crystal & space group & case & theory & remark & volume [Å^3/atom] & expt. \\
\hline
cubic WNb & #221 & - & MACE-MPA-0 (machine-learned potential) & - & 17.1 & - \\
HfZrN & Cmmm & - & DFT (PBEsol) & - & 15.4 & - \\
high quartz (SiO$_{2}$) & - & +1.6% (10$\bar{1}$0) biaxial strain & MACE-MPA-0 (machine-learned potential) & - & 14.2 & unstrained SiO2 (P6222): volume 13.23 Å³/atom (diffraction) \\
trigonal Cd$_{3}$SeTe$_{2}$ & #156 & P = 1.5 GPa & bond-order (force field) & - & 30.6 & - \\
PdNiGe2 & Pmn21 & - & DFT (PBEsol) & - & 14.5 & - \\
orthorhombic W$_{3}$CrC$_{2}$N$_{2}$ & #42 & +1.2% (001) biaxial strain & DFT (PBEsol) & - & 9.8 & - \\
trigonal Pb$_{3}$SeTe$_{2}$ & #164 & P = 1 GPa & PET-OMat-S (machine-learned potential) & - & 32.8 & - \\
rhombohedral Ti$_{2}$NiMnO$_{6}$ & #146 & - & rigid-ion Morse (force field) & - & 10.5 & - \\
tetragonal CoMnLi$_{2}$As$_{2}$ & #115 & -2.4% (001) biaxial strain & DFT (PBE) & - & 14.7 & - \\
orthorhombic PtLa$_{2}$Si$_{6}$ & #38 & - & PET-OMat-S (machine-learned potential) & - & 20.6 & - \\
rhombohedral CoRh & #166 & +3% (0001) biaxial strain & CHGNet 0.3.0 (machine-learned potential) & - & 13.1 & - \\
monoclinic CrAgO$_{2}$ & #10 & - & SevenNet-0 (machine-learned potential) & doubtful & 12.7 & CrAgO2 (R-3m): volume 11.90 Å³/atom (diffraction) \\
CoIrNi2Si4 & Pm & - & MACE-MPA-0 (machine-learned potential) & - & 12.7 & - \\
α-NaOH & Cmcm & at 6 GPa & DFT (PBE) & - & 9.1 & NaOH (P21/m) at ambient pressure: volume 10.98 Å³/atom (diffraction) \\
Re3Ir & I4/mmm & -1% biaxial strain in the (001) plane & DFT (PBE) & - & 14.6 & - \\
rhombohedral Ge$_{2}$BiSbTe$_{5}$ & #160 & -0.5% (0001) biaxial strain & rev-vdW-DF2 & - & 31.0 & - \\
orthorhombic ScBP$_{2}$ & #38 & P = 12 GPa & DFT (PBEsol) & - & 13.6 & - \\
CuPt-type GaInP$_{2}$ & - & - & DFT (PBEsol) & - & 22.7 & - \\
tetragonal TiZrBa$_{2}$O$_{6}$ & #99 & - & PET-OMAD-S (machine-learned potential) & - & 13.6 & - \\
trigonal Se & #152 & +1.5% (0001) biaxial strain & PBE+D3(BJ) & - & 25.0 & unstrained Se (P3121): volume 26.10 Å³/atom (diffraction) \\
monoclinic TiBaO$_{3}$ & #6 & - & DFT (PBEsol) & - & 12.8 & TiBaO3 (R3m): volume 12.83 Å³/atom (diffraction) \\
monoclinic LuAlO$_{3}$ & #11 & - & MACE-MPA-0+D3(BJ) (machine-learned potential) & - & 11.2 & - \\
B2 FeCo & - & - & EAM (force field) & - & 11.4 & volume 11.66 Å³/atom (diffraction) \\
monoclinic Ni$_{2}$GeSi & #11 & P = 5 GPa & DFT (PBEsol) & - & 12.1 & - \\